formula  space group  case  theory  remark  volume per atom [Å³ per atom]  experiment
Bi₄Ag₂Ba₃  C2/m, No. 12  -  SCAN+rVV10  -  34.6  -
Pt₄ZrHfSc₂La₂  C222, No. 21  -  rev-vdW-DF2  -  22.8  -
BiKN₂  Fd3̄m, No. 227  -  PBEsol  -  27.1  -
Bi₂Ta₆P  P6̄2m, No. 189  -  MACE-MPA-0 (machine-learned potential)  -  18.2  -
PdAuCu2In8  I4/mmm  -  HSE06  -  22.0  -
hcp Fe  -  -  PBEsol  -  9.8  Fe (Im-3m): volume 11.64 Å³/atom (10 K, diffraction)
SnS₂  Fd3̄m, No. 227  under 1 GPa pressure  PET-MAD-S 1.6+D3(BJ) (machine-learned potential)  -  22.6  -
HfSnVS6  P312  -  r²SCAN+D3(BJ)  -  21.0  -
GaAlCu₂Se₄  I4̄, No. 82  -  r2SCAN  -  21.7  -
La2MnPt3As4  P-4m2  spins ferromagnetic  PBEsol  -  19.2  -
C28H15N5  P-1  at 2 GPa  r²SCAN+D3(BJ)  doubtful: the cell isn't fully relaxed  9.0  C28H15N5 (P-1) at ambient pressure: volume 10.91 Å³/atom (293 K, diffraction)
Mo₃W₂Nb₃  Immm, No. 71  (001)-plane biaxial strain: +1%  HSE06  -  16.5  -
Ga3Al5As8  Cm  +2.25% uniaxial strain along [001]  r2SCAN  -  23.1  -
RhRb₃H₆  Fm3̄m, No. 225  under 1.5 GPa pressure  PET-MAD-S 1.6 (machine-learned potential)  -  15.5  -
InAl4N5  Imm2  -  r2SCAN  -  11.3  -
Cd2ZnS2Te  P3m1  -0.75% uniaxial strain along [1-100]  Stillinger-Weber (force field)  -  25.7  -
La₄As₂SSe₂  C2/m, No. 12  uniaxial [010] strain of -1%  r2SCAN  -  28.8  -
antifluorite Mg₂C  -  (001)-plane biaxial strain: -0.75%  PET-MAD-S 1.6 (machine-learned potential)  -  13.2  -
TaLaBa₂O₆  P2₁/c, No. 14  (010)-plane biaxial strain: -1.2%  r2SCAN  -  16.0  -
Y₄Si₃  I4̄3d, No. 220  under 1.5 GPa pressure  PET-OMat-S (machine-learned potential)  -  23.6  -
Ni3AgInBi  P-6m2  -  LDA  -  15.4  -
SrPbAsBr  R3m, No. 160  -  r²SCAN+rVV10  -  32.2  -
ordered Zr₀.₅Ti₀.₅O₂  P2₁, No. 4  -  PET-OMAD-S (machine-learned potential)  -  10.2  -
CH6F6N3As  R-3m  at 4.5 GPa  rVV10  -  8.3  -